Computed values

## beta-SrCN2
HSEsol results
atomic volume: 16.8 Å³/atom
expt.: volume = 17.12 Å³/atom (293 K, diffraction)

## A15 V3Si (space group Pm-3n)
LDA results
atomic volume: 12.2 Å³/atom
expt.: volume = 13.03 Å³/atom (diffraction)